DFT results

At the MACE-MPA-0 (machine-learned potential) level, a two-dimensional crystal of V2O2ClBr (ε_biax = +0.8% in plane) shows an E_strained − E_unstrained of 1.235 meV atom⁻¹ and an avg. in-plane σ_2D (tension > 0) of 1.102 N/m.
At the PBE+D3(BJ) level, AlB3N3Sb [P3m1] shows a D(E) averaged from about 0.2 eV below to about 0.2 eV above E_F of 0.109 states/eV per atom.
At the r²SCAN level, KLiNb2O6 [R3m, #160] shows an E_f of -2.40 eV/atom.
According to r²SCAN, cubic aluminum arsenide (-4.5% (110) biaxial strain) has a calculated band gap of 0.95 eV. Experimentally, unstrained AlAs (zincblende, F-43m) has a band gap of 2.15 eV (298 K).
At the PBEsol level, CdZnSe2 [R3m, #160] (remark: without LO-TO splitting) shows a top zone-centre optical mode of 212 cm-1.
According to rigid-ion Morse (force field), alpha-quartz GeO2 [P3221] has a V/N of 16.6 Å^3/atom. In the lab, it shows a volume of 13.53 Å³/atom (diffraction).
At the PET-OMat-S (machine-learned potential) level, Cd2AsI [R-3m] (-2% biaxial strain in the (10-10) plane) shows an E_strained − E_unstrained of 3.476 meV atom⁻¹ and an average in-plane stress (tensile positive) of -1.085 GPa.
At the optB88-vdW level, WSnS4 [P-6m2, #187] shows an E_f of -0.52 eV/atom.